| crystal | space group | method | result | observed |
|---|---|---|---|---|
| Pt2SeS3 | R-3m | r²SCAN+rVV10 | theoretical smallest direct gap 1.10 eV | - |
| KSn2F5 | P-1 | HSE06 | theoretical smallest direct gap 4.24 eV | - |
| HgNb2O6 | C2/m | HSE06 | theoretical smallest direct gap 4.17 eV | - |
| HfSiTe4 | Cmc21 | HSE06 | theoretical smallest direct gap 0.91 eV | - |
| WB2O6 | C2/c | HSE06 | theoretical smallest direct gap 4.07 eV; theoretical band gap with SOC 3.83 eV | - |
| K2SnAs2O6 | R-3m | HSE06 | theoretical smallest direct gap 4.46 eV; density 4.35 g/cm³; signed distance to the hull of all other phases (positive above) 13 meV/atom | - |
| ordered ZnGeAs1.5P0.5 | Fmm2 | HSE06 | theoretical smallest direct gap 0.43 eV | - |
| Rb2MgCl4 | I4/mmm | r²SCAN+rVV10 | theoretical smallest direct gap 5.88 eV | - |
| LiSr2CuAs2 | P-6m2 | HSE06 | theoretical smallest direct gap 1.28 eV | - |
| HfO(ClO2)2 | C2/m | r2SCAN | theoretical smallest direct gap 2.43 eV | - |
| stannite-type Cu2CdGeTe4 | - | r2SCAN | theoretical smallest direct gap 0.16 eV | - |
| K4Po2Te | R-3m | HSE06 | theoretical smallest direct gap 1.49 eV | - |
| LiBiSe2 | I41/amd | HSE06 | theoretical smallest direct gap 0.99 eV | - |
| antifluorite Na2O | - | HSE06+D3 | theoretical smallest direct gap 3.81 eV; density 2.65 g/cm³; signed distance to the hull of all other phases (positive above) -461 meV/atom | density = 2.39 g/cm³ (fluorite, X-ray) |
| ScNiP | F-43m | HSE06 | theoretical smallest direct gap 1.71 eV | - |
| high-pressure δ-V2O5 | - | HSE06 | theoretical smallest direct gap 2.83 eV | V2O5 (Pmmn): smallest direct gap = 2.3 eV (powder, diffuse reflectance) |
| In6WO12 | R-3 | r2SCAN | theoretical smallest direct gap 2.76 eV | - |
| BeSiP2 | I-42d | HSE06 | theoretical smallest direct gap 1.87 eV | - |
| K2Si2O5 | P63 | HSE06 | theoretical smallest direct gap 6.08 eV | - |
| Li3PO2S2 | Pbca | HSE06 | theoretical smallest direct gap 4.98 eV | - |
| α-Na2Si2O5 | - | HSE06 | theoretical smallest direct gap 6.51 eV | - |
| KInF4 | Cmc21 | HSE06 | theoretical smallest direct gap 6.47 eV | - |
| Ge2ICl3 | P21/m | HSE06 | theoretical smallest direct gap 2.99 eV | - |
| KWSbO6 | Ima2 | HSE06 | theoretical smallest direct gap 4.67 eV | - |